Calculated properties

compound & symmetry & case & functional & remark & result & experiment \\
\hline
(110) Pt3Ba2 surface & Cmce & 9.7 Å film & DFT-PBEsol & - & electronic DOS in a window of about ±0.2 eV centered on the Fermi energy 0.400 states/eV per atom & - \\
Mo2SSe3 & Pmc2_1 & nanosheet, 1 layer & TASK & - & computed direct band gap 1.809 eV & - \\
NbTi2Ge2 & P4/mbm & - & DFT-r2SCAN & - & electronic DOS in a window of about ±0.2 eV centered on the Fermi energy 0.459 states/eV per atom & - \\
(110) Al2CoRh surface & Fm-3m & 8.2 Å film & DFT-r2SCAN & - & E_surf 2.19 J m⁻² & - \\
Hf2PbBaO6 & Amm2 & Sb atom occupying a Pb lattice site (Sb_Pb), 1 in 4 & r²SCAN+rVV10 & - & net spin magnetic moment per cell 1 Bohr magnetons; maximum atom-resolved spin moment 0.164 Bohr magnetons & - \\
RuBa2LiO6 & Fm-3m & - & DFT-PBEsol & doubtful & formation energy per atom -2.00 eV/atom & - \\
NiCoW2 & C2/m & - & MACE-MPA-0 (machine-learned potential) & - & cell volume per atom 13.6 Å³/atom & - \\
In4Sb4Se3S & Cm & - & rev-vdW-DF2 & - & cell volume per atom 32.6 Å³/atom & - \\
SnRu2Zr & P4/mmm & - & PBE0 & - & computed widest DOS gap near the Fermi level EF 0.471 eV; computed ε(lowest unoccupied) − ε(highest occupied) 0.471 eV & - \\
(100) Al3B2As5 surface & I-4m2 & 7.4 Å film & TASK & - & E_vac − E_VBM 4.96 eV & - \\
(010) FeSr2O3 surface & Immm & 7.6 Å film & DFT-r2SCAN & - & CBM depth below vacuum 1.67 eV & - \\
(10-10) ZnZr6Sb2 surface & P-62m & 13.2 Å film & r²SCAN+SOC & - & WF 3.67 eV & - \\
Zn2HgSe3 & Cc & Bi atom occupying a Hg lattice site (Bi_Hg), 1 in 6 & r²SCAN+SOC & doubtful: it includes the strain energy of another functional's geometry & substitutional energy 1.58 eV & - \\
(101) ScTe4 surface & P4/mcc & 9.7 Å film & WC & - & E_vac − E_VBM 5.05 eV & - \\
(10-10) Ga2NiBa surface & R-3m & 7.2 Å film & WC & - & WF 2.82 eV & - \\
Ca4MgAg3 & P4/mmm & neutral Ag-on-Mg antisite, 32-atom cell, from the pure elements & MACE-MPA-0 (machine-learned potential) & - & E_f -0.66 eV & - \\
(10-10) Ru2Mo3Nb4 surface & P-3m1 & 7.7 Å film & MS-PBEl & doubtful & electronic DOS in a window of about ±0.2 eV centered on the Fermi energy 0.873 states/eV per atom & - \\
Mg3Y3CuGe2 & P-62m & (10-10) surface, 12.4 Å film & r²SCAN+D3(BJ) & - & E_surf 1.52 J m⁻² & - \\
Sn4HfS2Se8 & P3m1 & - & rVV10 & - & computed widest DOS gap near the Fermi level EF 0.341 eV; computed ε(lowest unoccupied) − ε(highest occupied) 0.341 eV & - \\
lutetium oxyselenide (Lu2O2Se) & P6_3/mmc & (11-20)-oriented surface, 3.7 Å film & r²SCAN+D3(BJ) & - & computed VBM–CBM gap 3.01 eV & - \\
γ-TiCu & P4/nmm & Sn substituting for Cu, 1 in 16 & BEEF-vdW & - & electronic DOS in a window of about ±0.4 eV centered on the Fermi energy 0.586 states/eV per atom & - \\
Cu4CoSi2S7 & C2 & - & DFT-PBEsol & not the ground state & Debye temperature (elastic) 396.8 K & - \\
(100) Ag3Au2Pd2 surface & C2/m & 8.8 Å film & optB86b-vdW & doubtful: it includes the strain energy of another functional's geometry & E_surf 1.63 J m⁻² & - \\
ZrPd2Au & I4/mmm & (100) surface, 6.0 Å film & DFT-PBEsol & - & WF 4.36 eV & - \\
(001) Sn4AuSb surface & C2/c & 11.8 Å film & DFT-r2SCAN & - & electronic DOS in a window of about ±0.2 eV centered on the Fermi energy 0.443 states/eV per atom & - \\
Zr3Mn2Zn & P4/mmm & (110) surface, 9.0 Å film & DFT (LDA) & doubtful: it includes the strain energy of another functional's geometry & E_surf 2.12 J m⁻² & - \\
pyrite-type PdN2 & Pa-3 & neutral Li interstitial, 48-atom cell, Pd-rich & DFT-PBEsol & - & E_f 0.86 eV & - \\
(001) Ga2Co surface & Cmcm & 12.1 Å film & DFT-PBEsol & - & WF 4.32 eV & - \\
(100) Si3C2Ge surface & Pmn2_1 & 7.8 Å film & DFT-PBEsol & - & CBM depth below vacuum 4.88 eV & - \\
silver aluminum selenide (AgAlSe2) & R-3m & (10-10)-oriented surface, 6.4 Å film & DFT-r2SCAN & - & E_surf 0.24 J m⁻² & - \\
MgCuAs & P3m1 & - & DFT-PBEsol & - & cell volume per atom 17.4 Å³/atom & MgCuAs (P4/nmm): volume = 16.31 Å³/atom (diffraction) \\
(100) SnAg2CaS4 surface & I-42m & 9.2 Å film & DFT-HSE06 & - & E_surf 0.64 J m⁻² & - \\